DFT results

DFT-PBEsol predicts that orthorhombic aluminium tetraoxycarbide in Cmc21 has a formation energy of -2.29 eV per atom. In experiments on Al4CO4 (Cmc21), the formation enthalpy is -2303 kJ/mol (powder, 298.15 K, vapour pressure measurements).

DFT-PBEsol gives CsK2I3 in P-3m1 an atomic volume of 47.1 Å3/atom.

MACE-MPA-0 (machine-learned potential) gives orthorhombic Al5Cu in Pmmm a bulk modulus B0 of 85 GPa.

DFT-r2SCAN predicts that tetragonal Pt3TaMg2 in P4/mmm has an out-of-plane (c-axis) ρλ product of 9.772 10⁻¹⁶ Ω m².

DFT-r2SCAN gives hexagonal RhSrSb in P63/mmc an out-of-plane (c-axis) ρλ product of 33.93 10⁻¹⁶ Ω m².

DFT (LDA) predicts that tetragonal ordered Mg0.25Cd0.5Hg0.25Se in I-42m (+2.4% isotropic strain within the (001) plane) has an energy relative to the unstrained structure of 3.884 meV/atom and an avg. in-plane stress (+ = tension) of 0.974 GPa.

HISS predicts that tetragonal ordered CuIn0.5Ga0.5Se2 in I-4 has a calculated band gap of 1.52 eV.

TPSS predicts that PdAg7 in Fm-3m has an atomic volume of 16.7 Å3/atom.

DFT-HSE06 gives rhombohedral CdPb4STe4 in R-3m (+3% [1-100] uniaxial strain, lateral dimensions fixed) a calculated band gap of 0.99 eV.

PBE0-1/3 gives monoclinic ordered Cs0.5Rb1.5KTlTe2 in Pm a calculated lowest direct band-gap energy E_dir of 3.381 eV, a Hill shear modulus of 3.53 GPa, an E_Hill of 9.56 GPa, a νH of 0.352, a polycrystalline P-wave velocity of 1.960 km s⁻¹ and a polycrystalline transverse sound velocity of 0.938 km s⁻¹.

rev-vdW-DF2 predicts that 4H-stannic sulfide in P63mc (-1.2% [11-20] uniaxial strain) has an atomic volume of 23.0 Å3/atom.

PET-MAD-S 1.6+D3(BJ) (machine-learned potential) predicts that cubic InTlFr2Br6 in Fm-3m has a formation energy of -1.63 eV per atom.

rVV10 gives monoclinic SrGe2BrCl5 in Cm (remark: doubtful: the cell and its end members may not have kept one structure) a ΔH_mix relative to SrGe2Br6 (C2/m) and SrGe2Cl6 (C2/m) of -15.68 meV/atom.

DFT-PBEsol gives Hf3ZrO8 in P1 a Hill shear modulus of 98.16 GPa, an E_Hill of 251.8 GPa, a frequency of the highest optical mode at Γ in the computed cell of 751.1 cm⁻¹, a ΔH_mix relative to HfO2 (P21/c) and ZrO2 (P21/c) of 0.315 meV/atom, a νH of 0.282 and a polycrystalline P-wave velocity of 5.964 km s⁻¹.

DFT-r2SCAN gives Ti6PtAl in Pm-3 a resistivity ρ at 300 K of 99.4 μΩ-cm.

DFT-r2SCAN predicts that tetragonal ordered GaP0.8Sb0.2 in I-4m2 has a D_calc of 4.527 g/cm^3, a ⟨dNN⟩ of 2.402 Å, a cell parameter a of 3.952 Å, a lattice parameter c of 27.92 Å and a ⟨dNN⟩ (P site, 4-fold coordination) of 2.383 Å.

MACE-MPA-0 (machine-learned potential) predicts that HfCu4Ga in F-43m (remark: without LO-TO splitting) has a maximum zone-center phonon frequency (no LO-TO splitting) of 317 cm⁻¹.

DFT-HSE06 gives monoclinic ordered Cs1.5Rb0.5AuAs0.5P0.5 in Pm a calculated band gap of 1.39 eV.

DFT-HSE06 gives trigonal Co2TaP2 in P-3m1 a density of electronic states g(E) within roughly 0.2 eV on either side of the Fermi level of 0.367 states/eV per atom.

DFT-PBEsol gives trigonal Sn2VS2Se4 in P3m1 (remark: doubtful: it includes the strain energy of another functional's geometry) a formation energy of -0.40 eV per atom.

GAM gives tetragonal ordered Al1.5Ga0.5PN in I4/mmm a formation energy of 0.53 eV per atom.

BEEF-vdW predicts that monoclinic ordered Ga1.5Al0.5Se0.5Te0.5S2 in Cm has a calculated band gap of 0.00 eV.

DFT-r2SCAN gives orthorhombic GaTi2 in Cmcm a D_calc of 5.689 g/cm^3, a ⟨dNN⟩ of 2.726 Å, a cell parameter a of 3.033 Å, a lattice parameter b of 13.96 Å, a lattice parameter c of 4.561 Å and a ⟨dNN⟩ (Ga site, 12-fold coordination) of 2.848 Å.

DFT-HSE06 predicts that cubic Al2Cd in Fm-3m has a density of electronic states g(E) within roughly 0.2 eV on either side of the Fermi level of 0.288 states/eV per atom, a ⟨vF⟩ of 12.21 10⁵ m/s, a Hill shear modulus of 6.77 GPa, an E_Hill of 19.53 GPa, a c11 of 57.63 GPa and a c12 of 55.61 GPa.